First-principles data

| crystal | symmetry | case | functional | result | experimental value |
|---|---|---|---|---|---|
| Hg3BeTe4 | P-43m | temperature: 300 | Boltzmann equation in the hybrid HSE06 | orientationally averaged κph at T = 300 K from the BTE with HSE06 force constants 1.46 W/(m K); min. principal κL (300 K, BTE, HSE06) 1.46 W/(m K); max-to-min anisotropy ratio of the phonon thermal conductivity at 300 K from HSE06 BTE calculations 1.00; HSE06-BTE average phonon linewidth normalized by frequency at 300 K 4.04 % | - |
| Mg2Mn(PO4)2 | P21/c | - | r²SCAN+U | volume 13 A^3/atom | volume = 12.46 Å³/atom (diffraction) |
| ZnIn2GeN4 | I-42m | temperature: 300, mass of: N, mass: 70.0 | Boltzmann equation in r²SCAN, with N's mass set to 70 | wave-like tunneling fraction of the lattice thermal conductivity at 300 K from the Boltzmann transport equation in r2SCAN with the mass of one element altered 0.56 %; four-phonon contribution to the total scattering rate of heat-carrying phonons at 300 K with one element's mass modified (BTE, r2SCAN) 5.9 %; Λ50 at 300 K (phonon BTE, r2SCAN, mass of one element changed) 99.1 nm; κph,a (300 K, r2SCAN BTE, modified mass for one atomic species) 27.70 W/(m K); b-axis lattice thermal conductivity at 300 K (BTE, r2SCAN) with the atomic mass of one element changed 27.70 W/(m K); lattice thermal conductivity along the c axis at 300 K (BTE, r2SCAN, one element's mass modified) 27.31 W/(m K) | - |
| monoclinic Cu2ZnIn2S5 | No. 8 | - | DFT-r2SCAN | dh 0.2 pC/N; highest piezoelectric charge constant in shear 7.1 pC/N; maximum thickness-shear electromechanical coupling coefficient k² 1.9 % | - |